{"compound": "TaAs", "space_group": "I41md", "method": "DFT-PBE", "shear modulus (Hill average) [GPa]": 92.90, "Young's modulus (Hill average) [GPa]": 237.7, "elastic constant C11 [GPa]": 293.6, "elastic constant C12 [GPa]": 153.6, "elastic constant C13 [GPa]": 123.8, "elastic constant C33 [GPa]": 240.3}
{"compound": "In2Al3P2As3", "space_group": "R3m", "method": "MACE-MPA-0+D3(BJ) (machine-learned potential)", "shear modulus (Hill average) [GPa]": 30.06, "Young's modulus (Hill average) [GPa]": 79.81, "elastic constant C11 [GPa]": 130.9, "elastic constant C12 [GPa]": 57.14, "elastic constant C13 [GPa]": 45.33, "elastic constant C33 [GPa]": 137.0}
{"compound": "Th2PO2I", "space_group": "P4mm", "method": "MACE-MPA-0 (machine-learned potential)", "shear modulus (Hill average) [GPa]": 34.23, "Young's modulus (Hill average) [GPa]": 76.49, "elastic constant C11 [GPa]": 155.5, "elastic constant C12 [GPa]": 22.43, "elastic constant C13 [GPa]": 6.86, "elastic constant C33 [GPa]": 24.38}
{"compound": "B2NP", "space_group": "P-6m2", "method": "rev-vdW-DF2", "shear modulus (Hill average) [GPa]": 43.59, "Young's modulus (Hill average) [GPa]": 112.7, "elastic constant C11 [GPa]": 438.2, "elastic constant C12 [GPa]": 229.3, "elastic constant C13 [GPa]": -0.06, "elastic constant C33 [GPa]": 32.31}
{"compound": "BiFeTe3", "space_group": "Pm-3m", "method": "PET-OMat-S (machine-learned potential)", "shear modulus (Hill average) [GPa]": 7.69, "Young's modulus (Hill average) [GPa]": 22.03, "elastic constant C11 [GPa]": 78.13, "elastic constant C12 [GPa]": 43.08, "elastic constant C44 [GPa]": 4.10, "Poisson's ratio (Hill average)": 0.433}
{"compound": "Hf3W5N8", "space_group": "Pmm2", "method": "PET-OMat-S (machine-learned potential)", "shear modulus (Hill average) [GPa]": 170.7, "Young's modulus (Hill average) [GPa]": 437.7, "Poisson's ratio (Hill average)": 0.282, "longitudinal speed of sound in a polycrystal [km/s]": 6.083, "transverse speed of sound in a polycrystal [km/s]": 3.350, "elastic Debye temperature [K]": 504.6}
{"compound": "CsCuZrN2", "space_group": "P-4m2", "method": "PET-MAD-S 1.6 (machine-learned potential)", "shear modulus (Hill average) [GPa]": 26.26, "Young's modulus (Hill average) [GPa]": 70.54, "elastic constant C11 [GPa]": 164.6, "elastic constant C12 [GPa]": 101.1, "elastic constant C13 [GPa]": 27.22, "elastic constant C33 [GPa]": 93.96}
{"compound": "wurtzite SiGe", "method": "DFT-PBEsol", "shear modulus (Hill average) [GPa]": 55.89, "Young's modulus (Hill average) [GPa]": 136.4, "energy relative to the Imm2 structure [meV/atom]": 21.34, "Poisson's ratio (Hill average)": 0.220, "Vickers hardness (empirical estimate) [GPa]": 8.439}
{"compound": "Ru", "space_group": "Fm-3m", "method": "GFN1-xTB (tight binding)", "shear modulus (Hill average) [GPa]": 150.7, "Young's modulus (Hill average) [GPa]": 366.2, "elastic constant C11 [GPa]": 346.9, "elastic constant C12 [GPa]": 147.6, "elastic constant C44 [GPa]": 199.0, "Poisson's ratio (Hill average)": 0.215, "measured": "Ru (P63/mmc): shear modulus = 172 GPa, Poisson's ratio = 0.245 (single crystal, Hill average of measured single-crystal constants); Ru (hcp, P63/mmc): Young's modulus = 422 GPa"}
{"compound": "YAgOTe", "space_group": "P3m1", "method": "MACE-MPA-0 (machine-learned potential)", "remark": "doubtful: it relaxed to a cell whose proportions differ from the given one's by over 8%", "shear modulus (Hill average) [GPa]": 10.16, "Young's modulus (Hill average) [GPa]": 28.73, "elastic constant C11 [GPa]": 84.17, "elastic constant C12 [GPa]": 63.22, "elastic constant C13 [GPa]": 41.14, "elastic constant C33 [GPa]": 63.16}
{"compound": "CdHgSeTe", "space_group": "Pmm2", "method": "Stillinger-Weber (force field)", "shear modulus (Hill average) [GPa]": 19.91, "Young's modulus (Hill average) [GPa]": 52.31, "Poisson's ratio (Hill average)": 0.314, "longitudinal speed of sound in a polycrystal [km/s]": 3.234, "transverse speed of sound in a polycrystal [km/s]": 1.686, "elastic Debye temperature [K]": 179.2}
{"compound": "TaRuCN", "space_group": "P4/mmm", "method": "PET-MAD-S 1.6 (machine-learned potential)", "shear modulus (Hill average) [GPa]": 67.58, "Young's modulus (Hill average) [GPa]": 188.7, "elastic constant C11 [GPa]": 400.4, "elastic constant C12 [GPa]": 345.1, "elastic constant C13 [GPa]": 171.3, "elastic constant C33 [GPa]": 542.2}
{"compound": "cubic perovskite SrNbO3", "space_group": "Pm-3m", "system": "on the lattice of BaNbO3", "method": "SevenNet-l3i5 (machine-learned potential)", "shear modulus (Hill average) [GPa]": 63.09, "Young's modulus (Hill average) [GPa]": 165.6, "elastic constant C11 [GPa]": 279.8, "elastic constant C12 [GPa]": 80.55, "elastic constant C44 [GPa]": 46.07, "Poisson's ratio (Hill average)": 0.312}
{"compound": "Al3NP2", "space_group": "P3m1", "system": "fixed Ga3NP2 cell", "method": "PET-MAD-S 1.6 (machine-learned potential)", "shear modulus (Hill average) [GPa]": 52.55, "Young's modulus (Hill average) [GPa]": 132.7, "elastic constant C11 [GPa]": 149.8, "elastic constant C12 [GPa]": 57.36, "elastic constant C13 [GPa]": 50.78, "elastic constant C33 [GPa]": 232.6}
{"compound": "fluorite-type strontium bromide", "method": "DFT-r2SCAN", "shear modulus (Hill average) [GPa]": 11.11, "Young's modulus (Hill average) [GPa]": 29.83, "elastic constant C11 [GPa]": 63.90, "elastic constant C12 [GPa]": 15.31, "elastic constant C44 [GPa]": 6.18}
{"compound": "V2SeS", "space_group": "C2/m", "method": "PET-MAD-S 1.6 (machine-learned potential)", "shear modulus (Hill average) [GPa]": 84.07, "Young's modulus (Hill average) [GPa]": 207.6}
{"compound": "InBNP", "space_group": "P3m1", "method": "PBE+D3", "remark": "doubtful", "shear modulus (Hill average) [GPa]": 76.00, "Young's modulus (Hill average) [GPa]": 190.8, "elastic constant C11 [GPa]": 237.3, "elastic constant C12 [GPa]": 67.86, "elastic constant C13 [GPa]": 52.43, "elastic constant C33 [GPa]": 362.7}
{"compound": "TiNbMo2", "space_group": "Imm2", "method": "PET-OMat-S (machine-learned potential)", "shear modulus (Hill average) [GPa]": 49.57, "Young's modulus (Hill average) [GPa]": 136.6, "Poisson's ratio (Hill average)": 0.378, "longitudinal speed of sound in a polycrystal [km/s]": 5.494, "transverse speed of sound in a polycrystal [km/s]": 2.433, "elastic Debye temperature [K]": 321.2}
{"compound": "TiSiO4", "space_group": "I41md", "method": "SevenNet-0+D3(BJ) (machine-learned potential)", "shear modulus (Hill average) [GPa]": 132.1, "Young's modulus (Hill average) [GPa]": 340.8, "elastic constant C11 [GPa]": 509.2, "elastic constant C12 [GPa]": 42.15, "elastic constant C13 [GPa]": 202.8, "elastic constant C33 [GPa]": 580.8}
{"compound": "BiSbSe3", "space_group": "R3m", "method": "SevenNet-l3i5+D3(BJ) (machine-learned potential)", "shear modulus (Hill average) [GPa]": 17.72, "Young's modulus (Hill average) [GPa]": 46.13, "elastic constant C11 [GPa]": 73.67, "elastic constant C12 [GPa]": 30.27, "elastic constant C13 [GPa]": 28.52, "elastic constant C33 [GPa]": 41.78}
{"compound": "TaVN2", "space_group": "P3m1", "method": "PET-OMat-S (machine-learned potential)", "remark": "doubtful: it relaxed to a cell whose proportions differ from the given one's by over 8%", "shear modulus (Hill average) [GPa]": 30.11, "Young's modulus (Hill average) [GPa]": 86.41, "elastic constant C11 [GPa]": 258.4, "elastic constant C12 [GPa]": 193.2, "elastic constant C13 [GPa]": 196.6, "elastic constant C33 [GPa]": 304.3}
{"compound": "diamond-cubic germanium", "method": "GFN1-xTB (tight binding)", "shear modulus (Hill average) [GPa]": 33.27, "Young's modulus (Hill average) [GPa]": 86.05, "elastic constant C11 [GPa]": 104.4, "elastic constant C12 [GPa]": 51.94, "elastic constant C44 [GPa]": 39.01, "Poisson's ratio (Hill average)": 0.293, "measured": "shear modulus = 52 GPa (diamond cubic, 300 K, square root of c44(c11-c12)/2 from single-crystal constants), Young's modulus = 131.6 GPa (isotropic aggregate from single-crystal elastic constants), C11 = 129 GPa (single crystal, 300 K), C12 = 48 GPa (diamond), C44 = 67 GPa (cubic, single crystal, 298 K, adiabatic), Poisson's ratio = 0.26 (diamond, 300 K)"}
{"compound": "BaGaAlTe4", "space_group": "I222", "method": "MACE-MPA-0 (machine-learned potential)", "shear modulus (Hill average) [GPa]": 13.37, "Young's modulus (Hill average) [GPa]": 32.65}
{"compound": "Mg3Sb2 (magnesium antimonide)", "space_group": "P-3m1", "method": "DFT-PBEsol", "shear modulus (Hill average) [GPa]": 18.95, "Young's modulus (Hill average) [GPa]": 49.91, "elastic constant C11 [GPa]": 76.39, "elastic constant C12 [GPa]": 39.54, "elastic constant C13 [GPa]": 23.98, "elastic constant C33 [GPa]": 81.59, "measured": "shear modulus = 15.7 GPa (resonant ultrasound spectroscopy), Young's modulus = 41 GPa (approximate value)"}
{"compound": "ScGaAs2O8", "space_group": "P-4", "method": "DFT-PBEsol", "shear modulus (Hill average) [GPa]": 10.42, "Young's modulus (Hill average) [GPa]": 25.93, "elastic constant C11 [GPa]": 38.18, "elastic constant C12 [GPa]": -4.33, "elastic constant C13 [GPa]": 13.65}
{"compound": "Mg3CdZn2O6", "space_group": "P3m1", "method": "MACE-MPA-0 (machine-learned potential)", "shear modulus (Hill average) [GPa]": 36.57, "Young's modulus (Hill average) [GPa]": 98.88, "elastic constant C11 [GPa]": 162.8, "elastic constant C12 [GPa]": 88.90, "elastic constant C13 [GPa]": 81.17, "elastic constant C33 [GPa]": 172.3}
{"compound": "ZrGeSi2O8", "space_group": "C2", "method": "SevenNet-0 (machine-learned potential)", "shear modulus (Hill average) [GPa]": 19.36, "Young's modulus (Hill average) [GPa]": 32.34, "Poisson's ratio (Hill average)": -0.165, "longitudinal speed of sound in a polycrystal [km/s]": 3.614, "transverse speed of sound in a polycrystal [km/s]": 2.730, "elastic Debye temperature [K]": 329.4}
{"compound": "TiNb2Mo3N6", "space_group": "P3m1", "method": "PET-OMAD-S (machine-learned potential)", "shear modulus (Hill average) [GPa]": 192.2, "Young's modulus (Hill average) [GPa]": 480.9, "elastic constant C11 [GPa]": 505.6, "elastic constant C12 [GPa]": 196.8, "elastic constant C13 [GPa]": 208.3, "elastic constant C33 [GPa]": 688.7}
{"compound": "RuFeAl2", "space_group": "P4/mmm", "method": "SevenNet-0 (machine-learned potential)", "shear modulus (Hill average) [GPa]": 69.97, "Young's modulus (Hill average) [GPa]": 180.8, "elastic constant C11 [GPa]": 185.0, "elastic constant C12 [GPa]": 116.2, "elastic constant C13 [GPa]": 121.6, "elastic constant C33 [GPa]": 219.9}
{"compound": "CdHgSTe", "space_group": "R3m", "method": "Stillinger-Weber (force field)", "shear modulus (Hill average) [GPa]": 20.70, "Young's modulus (Hill average) [GPa]": 54.71, "elastic constant C11 [GPa]": 79.92, "elastic constant C12 [GPa]": 38.37, "elastic constant C13 [GPa]": 34.37, "elastic constant C33 [GPa]": 85.64}
{"compound": "RuCoGa2", "space_group": "P4/mmm", "method": "PET-OMat-S (machine-learned potential)", "shear modulus (Hill average) [GPa]": 77.26, "Young's modulus (Hill average) [GPa]": 202.5, "elastic constant C11 [GPa]": 255.5, "elastic constant C12 [GPa]": 136.7, "elastic constant C13 [GPa]": 134.6, "elastic constant C33 [GPa]": 280.2}
{"compound": "BAlP2", "space_group": "P-4m2", "method": "DFT (LDA)", "shear modulus (Hill average) [GPa]": 76.96, "Young's modulus (Hill average) [GPa]": 189.6, "elastic constant C11 [GPa]": 229.5, "elastic constant C12 [GPa]": 31.93, "elastic constant C13 [GPa]": 75.55}